Simulation summary

Task: estimate the PET-OMat-S (machine-learned potential) result for lead titanium ruthenium oxide (Pb2TiRuO6) in P4/mmm, #123.
Answer: elastic stiffness coefficient c44 68.06 GPa

Task: estimate the PBE result for Hf5SiN8 in F-43m, #216.
Answer: elastic stiffness coefficient c44 109.2 GPa, Poisson's ratio (Hill) 0.294, speed of sound (longitudinal, polycrystalline) 6.112 km s⁻¹, transverse wave speed c_T in a polycrystalline solid 3.304 km s⁻¹ and Debye characteristic temperature from elastic data 473.2 K

Q: What does PBEsol give for stannite-type ZnCu2GeTe4?
A: The elastic stiffness coefficient c44 is 33.01 GPa, the Poisson's ratio (Hill) is 0.313, the speed of sound (longitudinal, polycrystalline) is 3.814 km s⁻¹, the transverse wave speed c_T in a polycrystalline solid is 1.990 km s⁻¹ and the Debye characteristic temperature from elastic data is 222.1 K.

Task: estimate the WC result for Fe in Fm-3m, #225 (remark: doubtful).
Answer: elastic stiffness coefficient c44 263.9 GPa, Poisson's ratio (Hill) 0.249, speed of sound (longitudinal, polycrystalline) 7.822 km s⁻¹, transverse wave speed c_T in a polycrystalline solid 4.523 km s⁻¹ and Debye characteristic temperature from elastic data 692.5 K
Experiment gives Fe (Im-3m) a longitudinal speed of sound of 5.9 km/s (isotropic material) and a transverse speed of sound of 3224 m/s, or 3.224 km/s (293 K, soft iron). Experiment gives Fe (cubic) a Debye temperature of 472.44 K (0 K, from elastic constants). Experiment gives Fe (α) a Poisson's ratio of 0.29 (298 K, isotropic solid).

Task: estimate the optB88-vdW result for intermetallic AgZn in Pm-3m, #221 (at the lattice parameters of HfZn).
Answer: elastic stiffness coefficient c44 29.20 GPa and Poisson's ratio (Hill) 0.398
In the lab, unstrained AgZn (Pm-3m) shows a C44 of 54.8 GPa (ultrasonic pulse-echo data of Matsuo 1980).

Q: What does Stillinger-Weber (force field) give for Hg4S2SeTe in R3m, #160?
A: The elastic stiffness coefficient c44 is 17.45 GPa.

Task: estimate the PET-OMat-S (machine-learned potential) result for potassium manganese cobalt fluoride (K2MnCoF6) in P4/mmm, #123 (remark: not the ground state).
Answer: elastic stiffness coefficient c44 26.58 GPa

Q: What does PET-OMat-S+D3(BJ) (machine-learned potential) give for Cd2Sb2Te5 in P-3m1, #164?
A: The elastic stiffness coefficient c44 is 24.73 GPa and the Poisson's ratio (Hill) is 0.309.

Task: estimate the PET-OMAD-S (machine-learned potential) result for gold copper indium antimonide (Au2CuInSb) in P3m1, #156.
Answer: elastic stiffness coefficient c44 10.08 GPa, Poisson's ratio (Hill) 0.445, speed of sound (longitudinal, polycrystalline) 3.017 km s⁻¹, transverse wave speed c_T in a polycrystalline solid 0.952 km s⁻¹ and Debye characteristic temperature from elastic data 119.4 K

Q: What does MACE-MPA-0 (machine-learned potential) give for beryllium mercury oxide (Be3HgO4) in I-42m, #121?
A: The elastic stiffness coefficient c44 is 84.68 GPa, the Poisson's ratio (Hill) is 0.304, the speed of sound (longitudinal, polycrystalline) is 6.100 km s⁻¹, the transverse wave speed c_T in a polycrystalline solid is 3.234 km s⁻¹ and the Debye characteristic temperature from elastic data is 512.8 K.

Q: What does MACE-MPA-0 (machine-learned potential) give for intermetallic CoCu in R-3m, #166?
A: The elastic stiffness coefficient c44 is 61.85 GPa, the Poisson's ratio (Hill) is 0.308, the speed of sound (longitudinal, polycrystalline) is 5.591 km s⁻¹, the transverse wave speed c_T in a polycrystalline solid is 2.944 km s⁻¹ and the Debye characteristic temperature from elastic data is 434.8 K.

Task: estimate the PBE result for ordered Ga0.5Al0.5Bi in P3m1, #156 (remark: doubtful).
Answer: elastic stiffness coefficient c44 16.43 GPa, Poisson's ratio (Hill) 0.276, speed of sound (longitudinal, polycrystalline) 3.137 km s⁻¹, transverse wave speed c_T in a polycrystalline solid 1.745 km s⁻¹ and Debye characteristic temperature from elastic data 179.6 K

Task: estimate the PBEsol result for potassium arsenide (K3As) in P63/mmc, #194.
Answer: elastic stiffness coefficient c44 5.25 GPa, Poisson's ratio (Hill) 0.292, speed of sound (longitudinal, polycrystalline) 3.275 km s⁻¹, transverse wave speed c_T in a polycrystalline solid 1.775 km s⁻¹ and Debye characteristic temperature from elastic data 177.7 K

Task: estimate the PET-OMat-S (machine-learned potential) result for MnHgS2 in P-4m2 (remark: not the ground state).
Answer: elastic stiffness coefficient c44 22.25 GPa

Q: What does MACE-MPA-0 (machine-learned potential) give for lead copper telluride (PbCuTe2) in P4/mmm, #123?
A: The elastic stiffness coefficient c44 is 10.51 GPa, the Poisson's ratio (Hill) is 0.338, the speed of sound (longitudinal, polycrystalline) is 2.926 km s⁻¹, the transverse wave speed c_T in a polycrystalline solid is 1.448 km s⁻¹ and the Debye characteristic temperature from elastic data is 157.6 K.

Q: What does MACE-MPA-0 (machine-learned potential) give for intermetallic Co2Ir in I4/mmm, #139 (remark: not the ground state)?
A: The elastic stiffness coefficient c44 is 163.8 GPa, the Poisson's ratio (Hill) is 0.272, the speed of sound (longitudinal, polycrystalline) is 5.602 km s⁻¹, the transverse wave speed c_T in a polycrystalline solid is 3.137 km s⁻¹ and the Debye characteristic temperature from elastic data is 450.1 K.